UFe2P2 (P4/nmm) by MACE-MPA-0 (machine-learned potential) => volume 13.4 Å³/atom
PbBeZn2Te4 (P3m1) by DFT-PBEsol => electron effective mass 0.67 m_e
ZrTiO4 (Pmmm), +2.4% strain along the [010] axis, no transverse cell relaxation by DFT (LDA) => calculated smallest direct gap 1.761 eV [lab value: unstrained ZrTiO4 (alloy, Pbcn): band gap 3.65 eV (diffuse reflectance at room temperature)]
CoAuCuBi3 (P-3m1) by mTASK => density of states within about 0.4 eV of the Fermi level 0.538 states/eV per atom
FePt3Pd8 (P2/m) by PET-OMat-S (machine-learned potential) => shear modulus (Hill average) 56.12 GPa, Young's modulus (Hill average) 150.2 GPa, Poisson's ratio (Hill average) 0.338, longitudinal speed of sound in a polycrystal 4.098 km/s, transverse speed of sound in a polycrystal 2.026 km/s, elastic Debye temperature 273.9 K
SrTaO2 (C2/m) by RPA@r2SCAN => formation energy -1.98 eV/atom
ScIn2Al2Sb5 (R3m) by DFT-PBEsol => calculated smallest direct gap 0.361 eV
Ti2Co3Cu (R-3m) by DFT (LDA) => density of states within about 0.2 eV of the Fermi level 1.620 states/eV per atom, spin polarisation near the Fermi level -36.14 %, largest spin moment on one atom 0.636 μB
Cu6V2S4TeSe3 (Cm), (001) in-plane biaxial strain of +0.5% by DFT-PBEsol => hole mass (harmonic mean over directions) 0.524 m_e, energy relative to the unstrained cell 0.190 meV/atom, mean in-plane stress, positive in tension 0.371 GPa
vacancy-ordered double perovskite Cs2PtI6, (111) in-plane biaxial strain of +0.75% by PET-MAD-S 1.6 (machine-learned potential) => volume 42.9 Å³/atom [lab value: unstrained Cs2PtI6 (Fm-3m): volume 38.59 Å³/atom (diffraction)]
Ca2NiPdO6 (R-3), R-3 ordering, 100% unlike pairs by PET-MAD-S 1.6 (machine-learned potential) => transverse speed of sound in a polycrystal 3.308 km/s, elastic Debye temperature 484.0 K
SrV2MoO8 (C2/m) by DFT-PBEsol (remark: doubtful: it relaxed to a cell whose proportions differ from the given one's by over 8%; without LO-TO splitting) => highest zone-center phonon 937 cm-1
CsNiO2 (Cmcm), treated as non-magnetic by DFT-PBEsol => energy relative to the ferromagnetic start 41.89 meV per Ni atom
Gd2MoO2 (I4/mmm), using the Gd2BiO2 cell parameters by hybrid DFT (HSE06) => largest spin moment on one atom 6.865 μB
rock-salt ZnO, -1.5% strain along the [111] axis, no transverse cell relaxation by hybrid DFT (HSE06) => mean distance to the nearest neighbour 2.127 Å, shortest distance from Zn to its first shell of neighbours 2.127 Å, longest distance from Zn to its first shell of neighbours 2.127 Å
Ag3VSSe3 (R3m) by HSE12s => elastic Debye temperature 143.9 K
Ga2In4AsSb5 (Pmm2) by hybrid DFT (HSE06) => calculated band gap 0.19 eV
Sc2NiGa (P4/mmm) by MACE-MPA-0 (machine-learned potential) (remark: without LO-TO splitting) => highest zone-center phonon 209 cm-1
WMnFeGa (F-43m) by AM05 => volume 12.2 Å³/atom
TiSeS4 (P2/m) by HSE06+D3 => calculated smallest direct gap 1.094 eV, shear modulus (Hill average) 23.35 GPa, Young's modulus (Hill average) 56.73 GPa, Poisson's ratio (Hill average) 0.215
NiRu7 (P-6m2), (10-10) in-plane biaxial strain of -1% by DFT (r2SCAN) => reflectance at 589 nm 69.86 %, refractive index at 589 nm 4.902, extinction coefficient at 589 nm 5.497, refractive index at 193 nm 0.785, extinction coefficient at 193 nm 2.691
Hf4MnGa (P4/mcc) by DFT (r2SCAN) => calculated band gap 0.00 eV
Ti2SiGeO8 (I-4m2), using the Zr2SiGeO8 cell parameters by HSE06+BSE => binding energy of the lowest direct exciton 0.570 eV, energy of the lowest bright exciton 3.229 eV, onset of strong absorption (10 per μm) 3.190 eV, reflectance at 589 nm 18.37 %, refractive index at 589 nm 2.500
In5AlP5Sb (P3m1), [1-100] axis strained uniaxially by +1% by vdW-DF2 => volume 29.1 Å³/atom